| compound | symmetry | case | functional | remark | result | measured |
|---|---|---|---|---|---|---|
| RhAl | P4/mmm | - | LAK | - | formation energy -1.13 eV/atom | RhAl (Pm-3m): formation enthalpy -212.7 kJ/mol, or -1.102 eV/atom (powder, direct synthesis calorimetry) |
| Zr2FeHg | P4/mmm | - | PET-OMat-S (machine-learned potential) | - | shear modulus (Hill average) 22.41 GPa; Young's modulus (Hill average) 62.62 GPa; elastic constant C11 148.9 GPa; elastic constant C12 76.60 GPa; elastic constant C13 81.50 GPa; elastic constant C33 136.2 GPa | - |
| LiZrPtGa | F4̄3m | +3% biaxial strain in the (001) plane | r2SCAN | - | energy relative to the unstrained cell 14.79 meV/atom; mean in-plane stress, positive in tension 5.135 GPa | - |
| PtPd₆Ag | Fm3̄m | - | WC | - | calculated band gap 0.00 eV | - |
| Pb₂IrO₃ | Immm | - | r2SCAN | - | formation energy -0.77 eV/atom | - |
| Mg2Zn3S5 | R3m | - | HSE06 | - | calculated band gap 3.58 eV | - |
| InCu2Sn4 | R-3m | +1% biaxial strain in the (11-20) plane | PBEsol | - | lowest optical phonon at the zone centre (negative if imaginary) 52.99 cm⁻¹ | - |
| AgIn3As2S2 | P-4m2 | - | HSE06 | - | calculated smallest direct gap 0.666 eV | - |
| MgCd₂HgS₄ | Pm | - | LDA | - | volume 24.0 Å³/atom | - |
| KH₂N | P2₁/m | - | r2SCAN | - | density 1.746 g/cm³; mean distance to the nearest neighbour 1.454 Å; lattice constant a 4.550 Å; lattice constant b 3.753 Å; lattice constant c 6.170 Å; β of the conventional cell 95.81 ° | density 1.59 g/cm³, a = 4.586, b = 3.904, c = 6.223 Å (on the paper's own axes) |
| Cs₃RbLi₂P₂ | Pm | - | r2SCAN | - | lowest optical phonon at the zone centre (negative if imaginary) 37.05 cm⁻¹; mean electronic relative permittivity 5.452; long-wavelength refractive index (mean over directions) 2.335 | - |
| AgCuPS₄ | I4̄ | -4.5% biaxial strain in the (001) plane | r2SCAN | - | volume 21.2 Å³/atom | - |
| TiZn₂Si | P4/mmm | - | HSE06 | - | lowest optical phonon at the zone centre (negative if imaginary) 154.6 cm⁻¹ | - |
| Ga₂NP | R3m | - | r2SCAN | - | volume 15.6 Å³/atom | - |
| K₃AlP₂ | Ibam | +2.4% biaxial strain in the (001) plane | r2SCAN | - | lattice constant a 7.862 Å; lattice constant b 14.45 Å; lattice constant c 6.339 Å; density 1.903 g/cm³; mean distance to the nearest neighbour 2.816 Å; shortest distance from K to its first shell of neighbours 3.170 Å | - |
| SrMg2Zn2 | I4/mmm | - | HISS | - | calculated band gap 0.00 eV | - |
| Li₃NbO₄ | I4̄2m | - | PET-OMat-S (machine-learned potential) | - | lowest optical phonon at the zone centre (negative if imaginary) 245.3 cm⁻¹ | - |
| YCuS2 | P2/m | - | PBEsol | - | electron effective mass 0.35 m_e | - |
| Al₆Si₅ | R3̄c | on the lattice of Al6Ge5 | evGW0@r²SCAN | - | calculated smallest direct gap 1.073 eV | - |
| Mg₄Bi₂AsPO₁₂ | Amm2 | - | mTASK | - | hole mass (harmonic mean over directions) 2.614 m_e | - |
| RhRu | Pm-3m | - | PBEsol | - | density of states within about 0.2 eV of the Fermi level 2.099 states/eV per atom; mean Fermi velocity 3.017 10⁵ m/s; spin polarisation near the Fermi level -9.70 %; largest spin moment on one atom 0.258 μB | - |
| SrCa2O3 | P-3m1 | at 3 GPa | HSE06 | - | calculated smallest direct gap 5.252 eV | - |
| VCr2 | Fd-3m | - | HSEsol | without LO-TO splitting | highest zone-center phonon 489 cm-1 | - |
| Cu3Sn2Pb | R32 | on the lattice of Ir3Sn2Pb | r2SCAN | - | mean distance to the nearest neighbour 2.685 Å; mean distance from the Cu site to its 8 nearest neighbours 2.753 Å | - |
| CsZnInBr₆ | P312 | - | PET-OMAD-S (machine-learned potential) | - | formation energy -1.18 eV/atom | - |
| AcHgO₆I | P312 | +3% biaxial strain in the (0001) plane | DD-PBE0+SOC | - | calculated band gap 3.54 eV | - |
| Ti₂TaSn | Cmcm | - | r2SCAN | without LO-TO splitting | highest zone-center phonon 291 cm-1 | - |
| Sc₂InO | R3̄m | - | HSE06 | - | lowest optical phonon at the zone centre (negative if imaginary) 102.8 cm⁻¹ | - |
| AcSCl | F-43m | -0.5% biaxial strain in the (111) plane | PET-OMat-S (machine-learned potential) | - | energy relative to the unstrained cell 0.313 meV/atom; mean in-plane stress, positive in tension -0.342 GPa | - |
| Sc₂ZrGaO | P4/mmm | - | MACE-MPA-0 (machine-learned potential) | without LO-TO splitting | highest zone-center phonon 474 cm-1 | - |
| gamma-TaNO | - | -2.4% biaxial strain in the (100) plane | PBEsol | - | calculated band gap 2.24 eV | unstrained TaNO (C2/m): optical gap 2.15 eV (roughly, at an unstated temperature) |
| LaPdGa₂Si | I4mm | - | TM | - | formation energy -0.81 eV/atom | - |